Computed values

formula & symmetry & case & observed & method & cell volume per atom [A^3/atom] \\
\hline
Ga₇P₅Sb₂ & R3m & - & - & PBEsol & 22.4 \\
Zr4AlCdC2 & P-6m2 & - & - & r2SCAN & 17.9 \\
HfSnPt2Te8 & C2/m & - & - & r2SCAN+rVV10 & 28.4 \\
Ga₄In₃BSb₈ & P3m1 & uniaxial strain ε = -2.4% along [112̄0] & - & PET-MAD-S 1.6 (machine-learned potential) & 29.4 \\
CoPt3Fe12 & P4/mmm & - & - & PBEsol & 12.2 \\
Zn₃Be₂S₃Te₂ & R3m & - & - & HSE06 & 21.1 \\
Sn₈NiCu & C222 & - & - & r2SCAN & 23.4 \\
Zn₄NaAs₃ & R3̄m & uniaxial strain ε = -0.8% along [112̄0] & unstrained Zn4NaAs3 (R-3m): volume 20.61 Å³/atom (200 K, diffraction) & PET-OMat-S (machine-learned potential) & 21.1 \\
CuAu₂P & P4/mmm & - & - & r2SCAN & 15.6 \\
PdLaMg & C2/m & 2 GPa & - & PET-OMAD-S (machine-learned potential) & 23.1 \\
CdO & Fm-3m & +2% biaxial strain in the (001) plane & unstrained CdO (Fm-3m): volume 12.94 Å³/atom (diffraction) & rev-vdW-DF2 & 13.6 \\
C₆H₂₃N₃NiO₇Te & P1̄ & - & - & r2SCAN+rVV10 & 8.4 \\